Simulation summary

Calculations on PtCu2 (P-3m1) (+1% biaxial strain in the (0001) plane) with SCAN yield a calculated band gap of 0.00 eV. Calculations on LaLuTaNbO8 (P2, No. 3) (under biaxial strain of -1% in the (010) plane) with LAK yield a calculated band gap of 4.09 eV. With GGA-PBE, we obtain for SbAlP2 (Cm) a calculated band gap of 0.00 eV. Calculations on ordered In0.5Ga1.5O3 (R3, No. 146) with GW (G₀W₀@PBE) yield a calculated band gap of 3.70 eV. In experiments on In0.5Ga1.5O3 (alloy), the band gap is 4.55 eV (PLD film). With HSE, we obtain for a sheet of ZnO a calculated band gap of 2.24 eV. With vdW-DF-cx, we obtain for Bi2CoFeO6 (R3) a calculated band gap of 0.21 eV. Calculations on ScAlB2N4 (Pm, No. 6) (-2% [001] uniaxial strain) with r2SCAN0 yield a calculated band gap of 4.36 eV. Calculations on Mg2Cd2Se3Te (P3m1, No. 156) (under biaxial strain of +1.2% in the (0001) plane) with PBE0 yield a calculated band gap of 2.52 eV. Calculations on a sheet of TaS2 (strained +4% along both in-plane axes) with GGA-PBEsol yield a calculated band gap of 0.00 eV. With AM05, we obtain for ordered Si0.5Sn0.5 (R3m, No. 160) a calculated band gap of 0.40 eV. Calculations on GaS (P-6m2) (on the lattice of GaSe) with r²SCAN yield a calculated band gap of 1.26 eV. In experiments on unstrained GaS (β), the band gap is 2.5 eV (indirect). With HSE06@PBE, we obtain for SnHf3O8 (P3m1, No. 156) a calculated band gap of 5.63 eV. Calculations on Sc2AlN3 (R3) with r²SCAN yield a calculated band gap of 2.12 eV. Calculations on Y2Pt2BiSb (R3m, No. 160) with r²SCAN yield a calculated band gap of 0.00 eV. With WC, we obtain for LuYAl2O6 (P4/mmm, No. 123) a calculated band gap of 2.93 eV. With GW (G₀W₀@LDA), we obtain for ordered SnS1.5Se0.5 (P3m1, No. 156) a calculated band gap of 0.90 eV. Calculations on Pb8S2Se3Te3 (Pmm2, No. 25) (+1% [001] uniaxial strain) with GGA-PBE yield a calculated band gap of 0.61 eV. Calculations on CdMnTe2 (Cm, No. 8) (+3% [100] uniaxial strain) with GGA-PBEsol yield a calculated band gap of 0.89 eV. Measurements on unstrained CdMnTe2 (alloy, F-43m) find a band gap of 2.2 eV (293 K, optical absorption edge). With GW (G₀W₀@PBE), we obtain for orthorhombic perovskite BaTiO3 (+4.5% [100] uniaxial strain) a calculated band gap of 3.61 eV. Measurements on unstrained BaTiO3 (tetragonal perovskite) find a band gap of 3.2 eV (approximate value). With GGA-PBE, we obtain for AuCuSn2 (P-3m1, No. 164) (+3% [1-100] uniaxial strain) a calculated band gap of 0.00 eV. Calculations on B20 CoSi (P213) (at 2 GPa) with r²SCAN yield a calculated band gap of 0.00 eV. With PW91, we obtain for Ga4As3Bi (Pmm2, No. 25) (under 6 GPa pressure) a calculated band gap of 0.00 eV. With vdW-DF-cx, we obtain for NaNbSe2 (P63/mmc) a calculated band gap of 0.59 eV. With r²SCAN, we obtain for HfTa2C2Si (P-3m1, No. 164) (under 5 GPa pressure) a calculated band gap of 0.00 eV. With HSE, we obtain for InAlPSb (R3m, No. 160) (under biaxial strain of +1% in the (0001) plane) a calculated band gap of 0.61 eV. Calculations on ferroelectric orthorhombic HfO2 with GW (G₀W₀@PBE) yield a calculated band gap of 5.89 eV. Experimentally, HfO2 (phase not stated) has a band gap of 5.93 eV. Calculations on NaAgO (I4/mmm, No. 139) (initially I4/mmm) with PBE0@PBE yield a calculated band gap of 3.14 eV. With r2SCAN+D4, we obtain for cinnabar HgTe a calculated band gap of 0.79 eV. Experiment gives HgTe (zincblende, F-43m) a band gap of 0.0 eV (298 K, zero-gap, direct). Calculations on Ni6BSi2 (P-62m, No. 189) (-1.6% [0001] uniaxial strain) with GGA-PBE yield a calculated band gap of 0.00 eV. Calculations on W2Se3S (Cm) (+2.4% biaxial strain in the (001) plane) with GFN1-xTB (tight binding) yield a calculated band gap of 1.25 eV. Calculations on Sn4SSe2Te (Pmm2, No. 25) (under biaxial strain of -2% in the (001) plane) with HSEsol yield a calculated band gap of 0.00 eV. With GW (G₀W₀@PBE), we obtain for 2H-AlP (under 2 GPa pressure) a calculated band gap of 2.74 eV. In experiments on AlP (F-43m) at ambient pressure, the band gap is 2.5 eV (0 K).